Simulation summary

Crystal  Symmetry  Theory  Volume per atom [Å^3/atom]  experiment
Rh2O3  R-3c  PET-OMATPES (a learned potential that was trained on r²SCAN), at its own relaxed structure and not DFT's  10.6  -
bixbyite In2O3  Ia-3  r²SCAN+rVV10  13.0  volume 12.94 Å³/atom (diffraction)
hexagonal YCo3B2  P6/mmm, no. 191  rev-vdW-DF2  10.8  volume 11.18 Å³/atom (diffraction)
orthorhombic BaH2 (barium hydride)  Pnma, no. 62  MACE-MPA-0 (a learned potential that was trained on PBE), at its own relaxed structure and not DFT's  18.3  volume 18.54 Å³/atom (diffraction)
fluorite-type CoSi2  Fm-3m  vdW-DF3-opt2  12.7  volume 12.87 Å³/atom (diffraction)
rhombohedral PtTe  R-3m, no. 166  BLYP  26.9  volume 22.65 Å³/atom (diffraction)
PbB4O7  Pmn21  rev-vdW-DF2  8.6  volume 8.58 Å³/atom (293 K, diffraction)
tetragonal Ag3CuS2  I4_1/amd, no. 141  LAK  20.5  volume 18.41 Å³/atom (diffraction)
orthorhombic CeNiC2  Amm2, no. 38  RPBE  13.4  -
KV2O4(IO3)3  Ima2  DFT (PBEsol)  14.5  volume 15.30 Å³/atom (293 K, diffraction)
cubic titanium hydride  -  PBE+D3  6.9  volume 7.42 Å³/atom (diffraction)
B1 barium sulfide  -  MACE-MPA-0 (a learned potential that was trained on PBE), at its own relaxed structure and not DFT's  33.7  volume 32.58 Å³/atom (diffraction)